Compound; Symmetry; Method; Formation energy from the elements [eV per atom]; experiment
Heusler Pd₂MnAl; Fm3̄m; r²SCAN; -0.72; -
TaCo; Pm3̄m; r²SCAN; -0.21; -
B2 RuGa; -; r²SCAN+rVV10; -0.34; formation enthalpy = -70.8 kJ/mol (powder, high-temperature direct synthesis calorimetry)
CoPt₃Sn₄; Cmce; r²SCAN; -0.41; -
NaCuO₂; Cmcm; r²SCAN+U+rVV10; -1.11; -
CaCu₂SiS₄; I4̄2m; r²SCAN+rVV10; -1.00; -
Fe₂RhAl₂; I4/mmm; r²SCAN; -0.58; -
Na₉Ti₃AlAs₈; P1; r²SCAN+rVV10; -0.69; -
1T'-WTe2; P21/m; r²SCAN+rVV10; -0.11; WTe2 (Pmn21): formation enthalpy = -38 kJ/mol (single crystal, 298.15 K, fluorine combustion calorimetry)
L11 NiCu; -; r²SCAN; 0.04; -
IrPdGa₂; Fm3̄m; r²SCAN; -0.46; -
luzonite-type In₀.₂₅Ga₀.₇₅N; -; r²SCAN; -0.46; -
Dy(IO₃)₃; P2₁/c; r²SCAN; -1.07; Dy(IO3)3 (phase not stated): formation enthalpy = -329 kcal/mol (298 K)
BaWS₄; I4₁/a; HSE06+D3; -1.11; -
Sc₂GeS₄; Pnma; r²SCAN; -1.58; -
AgScTe2; I-42d; r²SCAN+rVV10; -0.74; -